{"compound": "Li₂AlCl₅", "space_group": "P-1, triclinic", "method": "a symmetry test for piezoelectricity", "absolute value of the piezoelectric charge constant d33 along the c axis [pC/N]": 0.0, "maximum electromechanical coupling coefficient k_t² [%]": 0.0, "largest d33 over all crystal orientations [pC/N]": 0.0, "maximum longitudinal piezoelectric constant e33 [C/m2]": 0.00, "max. clamped-film piezoelectric constant e31,f [C/m2]": 0.00, "maximum longitudinal piezoelectric voltage coefficient [mV m/N]": 0}
{"compound": "Cu₃S₂", "space_group": "P-42₁m, tetragonal", "method": "r2SCAN meta-GGA", "formation energy [eV atom⁻¹]": -0.3}
{"compound": "CsScI₄", "space_group": "I-4, tetragonal", "method": "HSE06 hybrid DFT", "computed Eg (direct) [eV]": 4.10}
{"compound": "CsPd₅BiS₂", "space_group": "P4/mmm, tetragonal", "method": "r2SCAN+rVV10", "volumetric mass density [g/cc]": 8.53, "E_compound − E_competing phases [meV/atom]": 40, "cohesion energy [eV atom⁻¹]": 4.05, "DOS(EF) [per eV per atom]": 0.36}
{"compound": "ThCr2Si2-type ScCo₂Si₂", "method": "r2SCAN meta-GGA", "minimum over directions of the r2SCAN phonon-limited resistivity ρ at 300 K [μΩ cm]": 9.05, "ρ_max/ρ_min over crystal directions in r2SCAN": 2.09, "phonon contribution to the electrical resistivity at 77 K (Ziman formula) [μΩ cm]": 1.39, "r2SCAN phonon-limited TCR at 300 K [% per K]": 0.402, "Drude mean free time of electrons at 300 K from the r2SCAN functional [fs]": 20.5, "unscreened plasma frequency ωp from the r²SCAN functional [eV]": 4.15}
{"compound": "BaInPF", "space_group": "R-3m, rhombohedral", "method": "r2SCAN meta-GGA", "atomic volume [Å^3/atom]": 25}
{"compound": "α-palladium dichloride", "space_group": "Pnnm, orthorhombic", "experiment": "formation enthalpy -41.39 kcal/mol (orthorhombic, 298 K)", "method": "r2SCAN+rVV10", "formation energy [eV atom⁻¹]": -0.7}
{"compound": "Ca₂RhH₆", "space_group": "P4/mmm, tetragonal", "method": "r2SCAN meta-GGA", "computed VBM–CBM gap [eV]": 0.0}
{"compound": "LiPt₂Be", "space_group": "P4/mmm, tetragonal", "method": "r2SCAN meta-GGA", "minimum over directions of the r2SCAN phonon-limited resistivity ρ at 300 K [μΩ cm]": 3.36, "ρ_max/ρ_min over crystal directions in r2SCAN": 1, "phonon-limited resistivity at 77 K from the Ziman formula (r2SCAN) [μΩ cm]": 0.49, "r2SCAN phonon-limited TCR at 300 K [% per K]": 0.394, "Drude mean free time of electrons at 300 K from the r2SCAN functional [fs]": 25.2, "unscreened plasma frequency ωp from the r²SCAN functional [eV]": 7.59}
{"compound": "Bi3(TeO6)(BO3)", "space_group": "P63", "method": "HSE06, on the structure from r2SCAN, of the electrons alone, at long wavelengths", "HSE06-calculated refractive-index anisotropy Δn": 0.003, "n (HSE06)": 2.126}
{"compound": "Zr₂CuSb₃", "space_group": "P-4m2, tetragonal", "method": "DFT (PBEsol)", "mean linear thermal expansion coefficient at 300 K (full QHA, PBEsol) [ppm/K]": 11.5, "proportion of the expansion from γ > 0 modes offset by γ < 0 modes at 300 K in PBEsol [%]": 0.0}
{"compound": "matlockite-type lead bromide fluoride", "method": "DD-r2SCANH with spin-orbit coupling", "computed VBM–CBM gap [eV]": 3.8}
{"compound": "TeCl", "space_group": "C2/m, monoclinic", "method": "r2SCAN+rVV10", "remark": "without LO-TO splitting", "highest optical phonon frequency at Γ [1/cm]": 299}
{"compound": "Sc₄MgCo₆Ge₆", "space_group": "Im-3m, cubic", "method": "r2SCAN meta-GGA", "volumetric mass density [g/cc]": 6.46, "E_compound − E_competing phases [meV/atom]": 54, "cohesion energy [eV atom⁻¹]": 4.58, "DOS(EF) [per eV per atom]": 0.31}
{"compound": "Ca2Cd3", "space_group": "P4/mbm", "method": "DFT (PBE)", "volumetric mass density [g/cc]": 4.87, "E_compound − E_competing phases [meV/atom]": 62, "cohesion energy [eV atom⁻¹]": 1.50, "DOS(EF) [per eV per atom]": 0.74}
{"compound": "Li₄AgCl₅", "space_group": "R-3m, rhombohedral", "method": "r2SCAN+rVV10", "average effective mass of the heavier carrier [m_e]": 5.71, "mean effective mass ratio max(me*, mh*)/min(me*, mh*)": 6.54}
{"compound": "NaIrPbH₆", "space_group": "P4/nmm, tetragonal", "method": "at 0 K, the Pockels tensor", "largest clamped electro-optic coefficient [pm/V]": 0.00, "maximum clamped n³r/ε (ε along the applied field) [pm/V]": 0.00, "clamped Pockels figure of merit n³r maximised over direction [pm/V]": 0.0}
{"compound": "RbSbSeS", "space_group": "Cc", "method": "the Bethe-Salpeter equation (on r2SCAN's bands)", "S1 exciton binding energy (BSE) [eV]": 0.378, "energy of the first bright exciton relative to the lowest singlet exciton [meV]": 134, "first bright exciton's total oscillator strength [per nm³]": 0.59, "oscillator strength f of the lowest-energy bright exciton, maximized over light polarization [per nm³]": 1.8}
{"compound": "thallous borohydride", "space_group": "P4/nmm, tetragonal", "method": "r2SCAN+rVV10", "scattering efficiency S of the strongest band at Raman shifts from 1500 to 3000 cm⁻¹ [10⁻⁹ per cm and steradian]": 1283.3}
{"compound": "ScTiN₂", "space_group": "Fd-3m, cubic", "method": "r2SCAN meta-GGA", "formation energy [eV atom⁻¹]": -2.1}
{"compound": "PrB₂C₂", "space_group": "P4/mbm, tetragonal", "method": "PBEsol, Reuss's bound at 300 K", "PBEsol Reuss bulk modulus KR at 300 K [GPa]": 153}
{"compound": "orthorhombic CuS", "space_group": "Cmcm", "method": "DFT (PBE)", "net magnetic moment μ [μ_B/atom]": 0.0}
{"compound": "Li₃Rh", "space_group": "P6/mmm, hexagonal", "method": "r2SCAN+D4, from the Fermi surface", "mean intraband plasma frequency [eV]": 5.14}
{"compound": "rutile magnesium difluoride", "space_group": "P4₂/mnm, tetragonal", "experiment": "highest zone-centre phonon 515 cm⁻¹ (polarized Raman scattering at room temperature)", "method": "r2SCAN+rVV10", "ω_max(Γ) without LO-TO splitting [1/cm]": 524, "dominant Raman peak position (120–400 cm⁻¹ window) [1/cm]": 303, "scattering efficiency S of the strongest band at Raman shifts from 120 to 400 cm⁻¹ [10⁻⁹ per cm and steradian]": 0.2, "combined scattering efficiency of all Raman peaks from 120 to 400 cm⁻¹ (longitudinal optical phonons omitted) [10⁻⁹ per cm and steradian]": 0.2, "peak area of the strongest Raman mode in the 120–400 cm⁻¹ region normalized to the area of the entire spectrum [%]": 27}